DFT results

compound & space group & system & method & remark & result & experimental value \\
\hline
Zn$_7$Mo & #225 & - & PBE & - & electronic density of states near the Fermi level (within about 0.2 eV) 0.295 states/eV per atom & - \\
tungsten hexachloride (WCl$_6$) & #229 & -0.5% (001) biaxial strain & LDA & - & V/N 30.9 Å³ per atom & unstrained WCl6 (R-3): volume 25.50 Å³/atom (diffraction) \\
Ga$_2$Te$_2$ClI & - & ultrathin sheet, in-plane ε$_{xx}$ = ε$_{yy}$ = +0.75% & HSE03 & - & calculated minimum direct band gap 2.523 eV & - \\
TlInS2 & R-3m & - & RPBE & - & reciprocal of the direction-averaged inverse hole effective mass 0.275 mₑ & - \\
ordered Ga$_{0.25}$Al$_{0.75}$N & #156 & -1.5% (0001) biaxial strain & HSE06@PBE & - & calculated VBM–CBM gap 4.77 eV & Ga0.25Al0.75N (alloy, wurtzite, P63mc): band gap 5.25 eV (film, 300 K, deep-UV photoluminescence) \\
PtK$_2$C$_2$ & #164 & +2% (0001) biaxial strain & PBEsol & - & energy difference ΔE with respect to the unstrained lattice 2.948 meV per atom; mean biaxial stress (tension positive) 1.047 GPa & - \\
Al$_2$CoCu & #225 & - & SevenNet-0 (machine-learned potential) & without LO-TO splitting & highest-frequency Γ mode without LO–TO splitting 257 1/cm & - \\
Cs2TiCl3Br3 & R3m & at 3 GPa & HSE06 & - & calculated minimum direct band gap 2.680 eV & - \\
Cs2PbSnI6 & P4/mmm & - & PET-MAD-S 1.6 (machine-learned potential) & - & B$_0$ 16 GPa & - \\
ordered In$_{0.75}$Ga$_{0.25}$Se & #156 & uniaxial [11$\bar{2}$0] strain of -2% & LDA & - & reciprocal of the direction-averaged inverse hole effective mass 0.102 mₑ & - \\
Cu$_3$TeS$_3$Cl & #160 & (10$\bar{1}$0) plane strained biaxially by -2.4%, remaining dimensions unchanged & PW91 & - & electron effective mass 0.60 mₑ & - \\
In2TeS & P4/mmm & - & PBE & doubtful & c 7.855 Å & - \\
Bi2SSeTe & R3m & - & PET-MAD-S 1.6+D3(BJ) (machine-learned potential) & - & B$_0$ 36 GPa & - \\
wurtzite indium phosphide & #186 & - & PET-MAD-S 1.6 (machine-learned potential) & - & G$_{VRH}$ 29.77 GPa; E$_{Hill}$ 77.51 GPa; elastic modulus C$_{11}$ 108.0 GPa; elastic modulus C$_{12}$ 49.77 GPa; elastic modulus C$_{13}$ 35.68 GPa; elastic modulus C$_{33}$ 128.8 GPa & InP (F-43m): shear modulus 34 GPa, Young's modulus 89 GPa \\
Sc4Ga3BN8 & Pm & - & rev-vdW-DF2 & doubtful: it includes the strain energy of another functional's geometry & formation energy -1.09 eV/atom & - \\
Fe$_2$Se$_3$O$_9$ & #176 & +3% axial strain along [0001] at fixed cross-section & r²SCAN & not the ground state; doubtful & reciprocal of the direction-averaged inverse hole effective mass 3.356 mₑ & - \\
molybdenum (Mo) & - & at 6 GPa & PBE & - & unit cell dimension a 3.140 Å; density ρ 10.30 g/cm^3; ⟨d$_{NN}$⟩ 2.719 Å; minimum distance from Mo to its nearest neighbors 2.719 Å; maximum first-shell bond length around molybdenum 2.719 Å; relative volume change -2.174 % & Mo (Im-3m) at ambient pressure: a = 3.15 Å; Mo (cubic, Im-3m) at ambient pressure: density 10.2 g/cm³ \\
Sr2TiSnO6 & I4/m & +1% biaxial strain in the (001) plane & PBEsol & doubtful & reciprocal of the direction-averaged inverse hole effective mass 1.701 mₑ & - \\
CrKAs$_2$O$_7$ & #5 & - & PBEsol & - & V/N 17.7 Å³ per atom & - \\
AlGa3SbP3 & R3m & - & PBEsol & - & V/N 22.1 Å³ per atom & - \\
PdCoFe & #25 & - & PBEsol & - & V/N 12.3 Å³ per atom & - \\
IrCoAl4 & Cmmm & - & PBEsol & - & V/N 15.8 Å³ per atom & - \\
CoFe$_2$ & #69 & - & PBEsol & - & formation energy 0.00 eV/atom & - \\
silver (Ag) & - & - & PBEsol & - & calculated VBM–CBM gap 0.00 eV & band gap 0 eV (a metal, no gap) \\
BiRb$_6$As & #123 & at 1.5 GPa & HSE06+D3(BJ) & - & calculated VBM–CBM gap 0.86 eV & - \\
Zn$_2$Mg$_2$SeTe$_3$ & #6 & +2% (001) biaxial strain & PBEsol & - & electron effective mass 0.10 mₑ & - \\
MnTe & Cmc21 & - & optB88-vdW+U & - & electron effective mass 0.57 mₑ & - \\
Al$_2$YLaO$_6$ & #155 & uniaxial [11$\bar{2}$0] strain of +2.4% & r2SCAN+D3(BJ) & - & V/N 10.6 Å³ per atom & - \\
AgCa & #63 & -0.5% (001) biaxial strain & MACE-MPA-0 (machine-learned potential) & - & V/N 27.2 Å³ per atom & unstrained AgCa (Cmcm): volume 27.22 Å³/atom (diffraction) \\
ScAl3O6 & R-3 & - & r2SCAN0 & - & calculated VBM–CBM gap 8.23 eV & - \\
RhCuAl3 & P-3m1 & - & PBE & - & electronic density of states near the Fermi level (within about 0.2 eV) 0.268 states/eV per atom & - \\
Al$_5$Mo & #167 & - & PET-OMat-S (machine-learned potential) & - & V/N 15.4 Å³ per atom & volume 15.47 Å³/atom (diffraction) \\